Calculated properties

Q: What does HSE06 hybrid DFT give for LaAu2AgZn2 (P-3m1) (on the lattice of SrAu2AgZn2)?
A: The computed VBM–CBM gap is 0.00 eV.

Task: estimate the HSE06 hybrid DFT result for BaPb2Te3 (P-3m1, no. 164).
Answer: computed VBM–CBM gap 1.77 eV

Q: What does r²SCAN0 give for Mg2Cd3SSe4 (R3m, no. 160) (biaxially strained by -1.5% in the (0001) plane)?
A: The computed VBM–CBM gap is 2.94 eV.

Task: estimate the DFT (PBEsol) result for ZrPtGe (F-43m) (at 4.5 GPa).
Answer: computed VBM–CBM gap 1.29 eV

Q: What does r²SCAN+SOC give for NbAu3 (P4/nmm)?
A: The computed VBM–CBM gap is 0.00 eV.

Q: What does DD-RSH-CAM give for monoclinic NO2 (under 6 GPa pressure)?
A: The computed VBM–CBM gap is 6.35 eV.

Task: estimate the WC result for BeZnPbTe3 (Cc).
Answer: computed VBM–CBM gap 1.00 eV

Q: What does rSCAN give for Pt3Cu (I4/mmm, no. 139)?
A: The computed VBM–CBM gap is 0.00 eV.

Q: What does r²SCAN0 give for Rb2K2BeAsP (R3m, no. 160) (-1% [11-20] uniaxial strain)?
A: The computed VBM–CBM gap is 2.34 eV.

Q: What does DD-PBE0 give for 3C-GaP?
A: The computed VBM–CBM gap is 2.15 eV.
Measurements on it find a band gap of 2.26 eV (cubic, 300 K).

Q: What does PBEsol+U give for SrCoO6I (P312, no. 149) (same cell size and shape as SrRhO6I)?
A: The computed VBM–CBM gap is 2.20 eV.

Task: estimate the HSE06 hybrid DFT result for BN (P-6m2, no. 187) (+0.5% [0001] uniaxial strain).
Answer: computed VBM–CBM gap 5.67 eV
In experiments on unstrained BN (P-6m2), the optical gap is 6.04 eV (deep-UV cryogenic micro-photoluminescence of the exciton).

Task: estimate the HSE06 hybrid DFT result for Ca3SiO (Imma, no. 74) (same cell size and shape as Sr3SiO).
Answer: computed VBM–CBM gap 0.90 eV
In experiments on unstrained Ca3SiO (Imma), the band gap is 0.87 eV (powder, diffuse reflectance).

Task: estimate the HSE06 hybrid DFT result for Mg3ZnO4 (I4/mmm).
Answer: computed VBM–CBM gap 4.40 eV

Task: estimate the BLYP result for Mo2Rh3Ag3 (Amm2, no. 38).
Answer: computed VBM–CBM gap 0.00 eV

Task: estimate the GFN1-xTB (tight binding) result for GeSi2C3 (Cm, no. 8) (biaxially strained by -1% in the (001) plane).
Answer: computed VBM–CBM gap 1.00 eV